Ba2CdH6 in P-3m1 | DFT-PBEsol | Debye characteristic temperature from elastic data: 337.4 K
Mg5CdPt4Au2 in I4/mmm | MACE-MPA-0 (machine-learned potential) | lowest zone-center optical phonon frequency (negative if imaginary): 53.83 1/cm
Fr2NbSeBr5 in I4mm | PET-MAD-S 1.6 (machine-learned potential) (remark: without LO-TO splitting) | ω_max(Γ): 338 1/cm
Sc2SeTe in R-3m | SCAN | calculated bandgap: 0.00 eV
Hf2Ru in P4/mmm | SevenNet-l3i5 (machine-learned potential) | volume per atom: 19.0 Å^3/atom
CaNi2P4 in I4/mmm | DFT-PBEsol | lowest zone-center optical phonon frequency (negative if imaginary): 79.24 1/cm | 300 K lattice-scattering resistivity in the basal plane: 43.17 μΩ cm | phonon resistivity ρ_ph parallel to c at T = 300 K: 75.62 μΩ cm | λ_ep: 0.262 | electronic MFP λ_e (T = 300 K): 7.383 nm
BaSr3Hf4O12 in P4/mmm | WC (remark: doubtful: it includes the strain energy of another functional's geometry) | formation energy per atom: -3.39 eV per atom
GaAlBi2 in R3m | PET-OMat-S (machine-learned potential) (remark: metallic, and in good metals electrons carry most of the heat; the lattice part leaves out scattering by electrons, so may be too high) | average lattice thermal conductivity at 300 K: 10.86 W/m-K | κ_L perpendicular to c at 300 K: 10.81 W/m-K | c-axis phonon thermal conductivity κ_ph at T = 300 K: 10.98 W/m-K | κ_l,avg (300 K, no isotope scattering): 10.89 W/m-K
Sc3InAl2N6 in P3m1 | DFT (r2SCAN) | lattice constant a: 3.101 Å | cell parameter along the c axis: 15.21 Å | density: 5.082 g/cm³ | mean nearest-neighbour distance: 2.175 Å
Cu2Al in P-3m1 | SevenNet-l3i5 (machine-learned potential) | volume per atom: 12.6 Å^3/atom
SiSn in Pmma, +1.2% biaxial strain in the (001) plane | GFN1-xTB (tight binding) | volume per atom: 27.1 Å^3/atom
Al3Ga2Sb2As3 in Cm, +1% biaxial strain in the (001) plane | GLLB-SC | calculated smallest valence-to-conduction band gap at the same k-point: 1.681 eV
CdZn4O5 in C2/m | MACE-MPA-0 (machine-learned potential) | bulk modulus K: 155 GPa
Sr2CuAgP2 in P-6m2 | SCAN (remark: doubtful: the gap is so narrow that the bands may be inverted) | reciprocal of the direction-averaged inverse hole effective mass: 0.129 mₑ
B1 aluminum nitride | DFT (LDA) | formation energy per atom: -1.84 eV per atom [lab value: AlN (P63mc): formation enthalpy -318.6 kJ/mol (298 K)]
SrPbCu2As2 in P-3m1, in the SrBaCu2As2 lattice | DFT (r2SCAN) (remark: without LO-TO splitting) | ω_max(Γ): 165 1/cm
Ni5SiP in P4/mmm | DFT-PBEsol | bulk modulus K: 228 GPa
VGeSb in I4mm | HSEsol (remark: without LO-TO splitting) | ω_max(Γ): 260 1/cm
MgScPt in P2_1/m | r2SCAN+SOC | volume per atom: 18.6 Å^3/atom
TiIn6 in Fm-3m, on the lattice of ZrIn6 | DFT (r2SCAN) | electronic DOS in a window of about ±0.2 eV centered on the Fermi energy: 0.653 states/eV per atom | spin polarisation in the vicinity of the Fermi level: 19.95 %
Cd5Hg3S8 in P3m1 | Stillinger-Weber (force field) | bulk modulus K: 64 GPa
Zr2Se in P6_3/mmc, under biaxial strain of +1.5% in the (11-20) plane | PET-MAD-S 1.6 (machine-learned potential) | strain energy: 4.845 meV atom⁻¹ | avg. in-plane stress (+ = tension): 2.362 GPa
La6MoO12 in R-3, at 2 GPa | vdW-DF-cx | calculated smallest valence-to-conduction band gap at the same k-point: 2.492 eV
alpha-silver gallium oxide in R-3m, under biaxial strain of -1% in the (0001) plane | LAK | volume per atom: 12.3 Å^3/atom [lab value: unstrained AgGaO2 (Pna21): volume 13.59 Å³/atom (293 K, diffraction)]